Calculated properties

SevenNet-l3i5 (machine-learned potential) run on tetragonal B5CSm (space group P4mm) finished: energy of formation = -0.30 eV/atom
PBEsol run on CrFe5Al2 (space group I4/mmm) finished: energy of formation = -0.18 eV/atom
HSE06+D3(BJ) run on monoclinic HfSSe (space group P2) finished: energy of formation = -1.25 eV/atom
HSE06+D3(BJ) run on triclinic C8H6I4 (space group P-1) (remark: doubtful: it includes the strain energy of another functional's geometry) finished: energy of formation = -0.04 eV/atom
PBEsol run on orthorhombic CuIn2NaSe4 (space group Aem2) finished: energy of formation = -0.53 eV/atom
rMS-RPBEl run on tetragonal Li4Zn3 (space group I4/mmm) (remark: doubtful: it includes the strain energy of another functional's geometry) finished: energy of formation = -0.10 eV/atom
PBEsol run on AgCu2PSe4 (space group P-42m) finished: energy of formation = 0.06 eV/atom
r2SCAN run on CaTi2In4 (space group I4/mmm) finished: energy of formation = -0.34 eV/atom
vdW-DF3-opt2 run on trigonal Au3Ca2Cd2Pd (space group P3m1) (remark: doubtful: it includes the strain energy of another functional's geometry) finished: energy of formation = -0.61 eV/atom
PBEsol run on rhombohedral GaN2Sc (space group R-3m) finished: energy of formation = -1.10 eV/atom
PBEsol run on tetragonal AlCo4GaTi2 (space group I-4m2) finished: energy of formation = -0.51 eV/atom
PBEsol run on monoclinic CdHfO5Si (space group C2/c) finished: energy of formation = -2.72 eV/atom
BEEF-vdW run on orthorhombic NbSi2Ti3 (space group Cmcm) finished: energy of formation = -0.67 eV/atom
PBEsol run on tetragonal AlAu2InTi2 (space group P-4m2) finished: energy of formation = -0.39 eV/atom
r2SCAN run on tetragonal lutetium arsenate (LuAsO4) (space group P4/nbm) finished: energy of formation = -2.57 eV/atom
LDA run on YFeI (space group P-3m1) (remark: doubtful: it includes the strain energy of another functional's geometry) finished: energy of formation = -1.02 eV/atom
PBEsol run on Pt12AlSi3 (space group P4/mmm) finished: energy of formation = -0.47 eV/atom
r2SCAN run on Ca3Ga (space group P4/mmm) finished: energy of formation = -0.26 eV/atom
r2SCAN+D3(BJ) run on triclinic C18H10Cl2O2Te2 (space group P-1) finished: energy of formation = -0.10 eV/atom
vdW-DF3-opt2 run on cubic CHf2Pt6 (space group Fm-3m) finished: energy of formation = -0.45 eV/atom
r2SCAN run on rhombohedral Ge2IrLiO6 (space group R3) finished: energy of formation = -1.50 eV/atom
PBEsol run on cubic Ba2IrS6Sr (space group Fm-3m) finished: energy of formation = -1.12 eV/atom
N12 run on orthorhombic MoZn2 (space group Cmcm) finished: energy of formation = 0.13 eV/atom
rev-vdW-DF2 run on ZrTaSe4 (space group P-3m1) finished: energy of formation = -1.05 eV/atom
WC run on orthorhombic AgAuGa4La2 (space group Amm2) (remark: doubtful: it includes the strain energy of another functional's geometry) finished: energy of formation = -0.61 eV/atom
PBEsol run on tetragonal MnZnZr2 (space group P4/mmm) finished: energy of formation = -0.14 eV/atom
PBEsol run on GeMg4O5 (space group I4/mmm) finished: energy of formation = -2.33 eV/atom
HSE06 run on hexagonal molybdenum ditelluride (MoTe2) (space group P-6m2) (remark: doubtful: it includes the strain energy of another functional's geometry) finished: energy of formation = -0.33 eV/atom; vs observed: MoTe2 (P21/m): formation enthalpy -84 kJ/mol (powder, 298.15 K, quoted from O'Hare and Hope)
LDA run on Co2PtCu (space group P4mm) finished: energy of formation = 0.03 eV/atom
PBEsol run on monoclinic GaSbSe3 (space group Cc) finished: energy of formation = -0.35 eV/atom
PBEsol run on monoclinic Ag3Br5K2 (space group C2/m) finished: energy of formation = -0.97 eV/atom
AM05 run on cubic LaZr (space group Pm-3m) finished: energy of formation = 0.27 eV/atom